Crystal & Symmetry & System & observed & Theory & Result \\
\hline
Zn2Cd3SeS4 & Cm & - & - & r²SCAN & V/N 23.5 Å³ per atom \\
ordered Ba$_{0.5}$Ca$_{0.5}$Y$_{2}$O$_{4}$ & F$\bar{4}$3m & - & - & MACE-MPA-0 (machine-learned potential) & bulk modulus 107 GPa \\
InCu2Sb & R-3m & - & - & PET-OMat-S (machine-learned potential) & E$_{f}$ 0.18 eV/atom \\
Ga3AlPAs3 & Pmm2 & +1% biaxial strain in the (001) plane & - & GGA-PBEsol & energy difference ΔE with respect to the unstrained lattice 1.596 meV atom⁻¹; average in-plane stress (σ$_{xx}$ + σ$_{yy}$)/2 (tensile > 0) 1.146 GPa \\
PtBiTe & Pmn2$_{1}$ & +2.4% strain applied along the [001] axis & - & HSE & lowest optical phonon frequency at Γ (imaginary shown as negative) 54.45 cm⁻¹ \\
CsPbBr$_{3}$ & Cmcm & +3.6% (010) biaxial strain & unstrained CsPbBr3 (Pnma): volume 39.83 Å³/atom (diffraction) & PET-MAD-S 1.6 (machine-learned potential) & V/N 39.2 Å³ per atom \\
W$_{6}$GeSi$_{2}$ & P$\bar{6}$2m & at the lattice parameters of Ti$_{6}$GeSi$_{2}$ & - & HSE & calculated bandgap energy 0.00 eV \\
BaZn$_{3}$Al$_{4}$ & P4/mmm & - & - & r2SCAN+SOC & density of states N(E) averaged over approximately E$_{F}$ ± 0.2 eV 0.317 states/eV per atom \\